crystal & space group & case & measured & theory & calculated electronic band gap [eV] \\
\hline
ZrS3 & P2_1/m & - & optical gap = 2.08 eV (ZrSe3 type, single crystal, indirect exciton gap, E perpendicular to b, optical absorption) & LAK & 1.75 \\
tetragonal BaC2 & I4/mmm & - & - & optB86b-vdW & 1.52 \\
BaB6 & Pm-3m & - & - & optB86b-vdW & 0.00 \\
1T-TiS2 & P-3m1 & - & band gap = 0.3 eV (give or take 0.1, an indirect gap, at an unstated temperature, by angle-resolved photoemission, on a nearly stoichiometric sample) & HSEsol & 0.47 \\
B1 AgF & - & r2SCAN-optimized structure & band gap = 2.8 eV (rocksalt, indirect) & TASK & 1.02 \\
CdSb-type ZnSb & - & r2SCAN-optimized structure & band gap = 0.5 eV (298 K) & GLLB-SC & 0.14 \\
CsInTe2 & C2/c & on the r2SCAN+rVV10 structure & CsInTe2 (I4/mcm): band gap = 2.16 eV & r2SCANh & 2.45 \\
Cs2Hg3S4 & Ibam & - & band gap = 2.81 eV (direct) & GGA-PBE & 1.77 \\
benitoite (BaTiSi3O9) & - & - & - & r2SCAN0 & 6.26 \\
gamma-CsPbI3 & - & structure from r2SCAN with the rVV10 vdW correction & - & an optimally tuned hybrid with spin-orbit coupling & 1.85 \\
sulvanite Cu3VS4 & - & - & band gap = 1.3 eV (infrared absorption edge) & B3LYP & 2.38 \\
LaVI5O16 & P2_1/c & - & - & HSE06, corrected for spin-orbit coupling & 3.73 \\
willemite (Zn2SiO4) & - & - & band gap = 5.4 eV (willemite) & revPBE & 2.78 \\
BaHgS2 & Pmc2_1 & structure from r2SCAN with the rVV10 vdW correction & - & B3LYP & 2.29 \\
Mn3O4 & I4_1/amd & - & - & r²SCAN & 1.16 \\
alpha-Bi2O3 & P21/c & on the r2SCAN structure & band gap = 2.8 eV (α, monoclinic) & LC-ωPBE & 8.07 \\